- ScNbO4 (C2/m): DD-r2SCANH computed largest gap near EF 5.871 eV, computed energy separation between the highest filled and lowest empty states 5.871 eV [expt.: ScNbO4 (monoclinic wolframite-type, P2/c): band gap = 4.8 eV (powder, UV-vis diffuse reflectance)]
- GeO2 (Ama2): HSE06 computed largest gap near EF 5.748 eV, computed energy separation between the highest filled and lowest empty states 5.748 eV [expt.: GeO2 (amorphous): optical gap = 5.63 eV]